Calculated properties

With DFT-r2SCAN, we obtain for 3R-AgNiO2 (R-3m) (remark: the magnetic order is undecided) a largest atomic magnetic moment of 0.98 μ_B, a saturation magnetic polarisation Js of 0.26 T, an unsigned degree of spin polarisation at EF of 100 % and an energy by which FM order is favored over the best competing order of 1 meV per magnetic atom. Experiment gives AgNiO2 (2H delafossite, charge-ordered tripled cell, P6322) an ordered moment of 1.552 μB (for Ni, 4 K, neutron powder diffraction). Calculations on LiSrAsO4 (I-4) with DFT-r2SCAN yield a V/N of 14 Å3/atom. Calculations on RbBeVS4 (I-4) with r2SCAN+rVV10 yield a shear modulus of elasticity of 14 GPa and an E-modulus of 34 GPa. Calculations on hexagonal rhenium diboride with DFT-PBE yield a V/N of 9 Å3/atom. When ReB2 (P63/mmc) is measured, the volume is 9.08 Å³/atom (diffraction). Calculations on Cu2N2ICl (Pmn21) with DFT-r2SCAN yield a D_calc of 3.87 g/cc, an E_compound − E_competing phases of 18 meV atom⁻¹ and a cohesive energy of 3.58 eV atom⁻¹. With DFT-r2SCAN, we obtain for monoclinic thulia a formation energy from the elements of -4.0 eV atom⁻¹. As measured, Tm2O3 (C-type (bcc), Ia-3) has a formation enthalpy of -1889 kJ/mol (298.15 K). Calculations on chromium aluminum silicide (CrAlSi) (No. 123) with DFT-r2SCAN yield a largest atomic magnetic moment of 2.18 μ_B, a saturation magnetic polarisation Js of 0.00 T, an unsigned degree of spin polarisation at EF of 66 % and an energy by which FM order is favored over the best competing order of -16 meV per magnetic atom. Calculations on TlCuBr2 (I-42d) with r2SCAN+rVV10 yield a D_calc of 6.64 g/cc and a cohesive energy of 2.98 eV atom⁻¹.